strained cells' stresses (r²SCAN+rVV10) predicts that Tl3AsS3 (R3m, No. 160) (temperature: 600, bands: hse06, carriers: electrons, doping: 19) has a longitudinal modulus used as AMSET input of 39 GPa.
r²SCAN predicts that Pd3Te4 (Fd-3m, No. 227) has a cell volume per atom of 25 Å^3/atom.
r²SCAN gives Mg13O12(O2) (R-3, No. 148) a modulus of rigidity (G) of 111 GPa and a Young's modulus of 270 GPa.
HSEsol gives Mg3BeS4 (P-43m, No. 215) a total magnetic moment per atom of 0.0 μB per atom.
r²SCAN predicts that ordered SrIn1.5Ga0.5As2(10-11) (P3m1, No. 156) (remark: may be polar) has a surface energy of 0.7 J/m^2.
r²SCAN predicts that Cs2MgSnCl6 (Fm-3m, No. 225) has a cell volume per atom of 30 Å^3/atom.
r²SCAN+D4 gives NbSe2I2 (C2/m, No. 12) a cell volume per atom of 31 Å^3/atom.
a photodiode's simulation (drift-diffusion, with HSE06's gap and AMSET on r²SCAN's bands) gives ZnGaAsS (Pmm2) (wavelength: 530, thickness: 600, diameter: 10, bias: 0.5, gap: HSE06, bands: semilocal) a photodiode 3 dB bandwidth of 68.32 GHz, a QE at 530 nm of 80 %, a bandwidth-efficiency product of 54.64 GHz and a saturation photocurrent density of 12089.0 A/cm².
r²SCAN+rVV10 gives Ta3Se2 (I4/mmm, No. 139) a modulus of rigidity (G) of 46 GPa and a Young's modulus of 116 GPa.
HSE06 gives half-Heusler TiRhBi a computed minimum direct band gap of 2.06 eV.
r²SCAN gives Al2B3 (R-3m, No. 166) a relative width of the superconducting gap distribution on the Fermi surface in r2SCAN, with any spin-orbit coupling correction of 80 %, a clean-limit London penetration depth (r2SCAN, with any spin-orbit correction) of 32 nm, an intrinsic coherence length ξ0 (r²SCAN, SOC-corrected where applicable) of 450 nm, a λ × mean-squared phonon energy from r2SCAN (SOC correction included, if any) of 1277 meV² and a logarithmic moment ω_log of the Eliashberg spectral function at the r2SCAN level, after any spin-orbit correction of 36.7 meV.
r²SCAN+rVV10 gives Li2LaSe2 (P-3m1, No. 164) a total magnetic moment per atom of 0.0 μB per atom.
r²SCAN predicts that MgBe2Ti5CN6 (R3m) has a cell volume per atom of 9 Å^3/atom.
r²SCAN gives CaScTaNbO3N3(10-14) (R3, No. 146) a surface energy of 1.5 J/m^2.
r²SCAN+rVV10 predicts that TlBi (Pm-3m, No. 221) has a formation energy per atom of 0.1 eV per atom.
r²SCAN gives cubic scandium sesquioxide(111) a valence band maximum below the vacuum level of 6.4 eV.
HSE06 gives Na3In2Hf4N8F (R-3m, No. 166) a formation energy per atom of -1.2 eV per atom.
Boltzmann equation in r²SCAN gives IrPTe (R3) (temperature: 300) an orientationally averaged κ_lat at 300 K from r2SCAN of 31.2 W/m-K, a lattice thermal conductivity along the least conductive direction at 300 K (BTE, r2SCAN) of 30.69 W/m-K, a highest-to-lowest directional ratio of lattice thermal conductivity κl at 300 K obtained by solving the BTE with r2SCAN force constants of 1.05, a mean fractional phonon linewidth at T = 300 K from r²SCAN Boltzmann transport calculations of 0.19 % and a coherence fraction κC/(κP + κC) at 300 K from r2SCAN BTE calculations of 0.15 %.
r²SCAN gives the (01-15) surface of NaVO3 (R3c) a surface energy of 0.6 J/m^2.
HSE06 gives CuBO2 (I-4m2, No. 119) a computed bandgap of 3.1 eV.
HSE06 gives BN (F-43m) (temperature: 300) a c-axis lattice thermal conductivity at 300 K from the Boltzmann transport equation with HSE06 of 971.39 W/m-K. When BN (F-43m) is measured, the thermal conductivity is 760 W/(m K) (300 K).
HSE06 predicts that Cs2TlCdGaSe4 (P2_12_12_1, No. 19) has a formation energy per atom of -1.0 eV per atom.
r²SCAN predicts that Chevrel phase CaMo6S8 has a crystal density of 5.17 g/cm³, a decomposition energy (negative if stable) of -17 meV per atom, an atomization energy per atom of 5.00 eV per atom and a density of states at the Fermi level of 0.68 per eV per atom.
HSE06+D3 gives SmInS3 (P21/m) (remark: 4f levels left out) a computed bandgap of 2.0 eV.
r²SCAN+rVV10 with the gap of HSE06, with independent particles gives SbSiSe3 (R-3) (gap: HSE06, wavelength: 365, period: 100, width: 30, height: 150) a film n at 365 nm of 3.98 and a film extinction coefficient at 365 nm of 2.28.
r²SCAN+U predicts that cadmium metavanadate (C2/m, No. 12) has a bulk modulus B of 39 GPa.
r²SCAN gives Rh3Ir5Sb8Se6S2 (R3, No. 146) a formation energy per atom of -0.6 eV per atom.
r²SCANh predicts that CsGeBi (C2221) has a formation energy per atom of -0.3 eV per atom.
r²SCAN predicts that pyrochlore cadmium niobate(110) has a surface energy of 1.4 J/m^2.
HSE06 gives ordered Zr0.875Ti0.125NbO3N (P1, No. 1) a computed bandgap of 3.0 eV.
r²SCAN predicts that dilithium peroxide (R3m, No. 160) has a computed bandgap of 2.6 eV. Measurements on Li2O2 (P63/mmc) find an optical gap of 3.0 eV (powder, 295 K, UV/Vis diffuse reflectance).
r²SCAN gives Zn2AsP (Pca21) a crystal density of 5.38 g/cm³, a decomposition energy (negative if stable) of 45 meV per atom and an atomization energy per atom of 2.52 eV per atom.